{"formula": "Li2ThS3", "sg": "C2/m", "xc": "HSE", "computed smallest valence-to-conduction band separation at the same k-point [eV]": 3.40, "computed electronic band gap Eg with SOC included [eV]": 3.32, "computed Eg^dir (with SOC) [eV]": 3.40}
{"formula": "C18H14O2S2", "sg": "P-1, no. 2", "xc": "HSE", "computed smallest valence-to-conduction band separation at the same k-point [eV]": 1.60, "computed electronic band gap Eg with SOC included [eV]": 1.29}
{"formula": "TlAg2TcBr8 (thallium silver technetium bromide)", "sg": "P-1, no. 2", "xc": "HSE", "computed smallest valence-to-conduction band separation at the same k-point [eV]": 0.66}
{"formula": "MgZn2O3 (magnesium zinc oxide)", "sg": "Immm, no. 71", "xc": "HSE", "computed smallest valence-to-conduction band separation at the same k-point [eV]": 4.31, "computed electronic band gap Eg with SOC included [eV]": 3.55, "experimental value": "MgZn2O3 (alloy, P63mc): band gap 3.99 eV (film, optical transmission)"}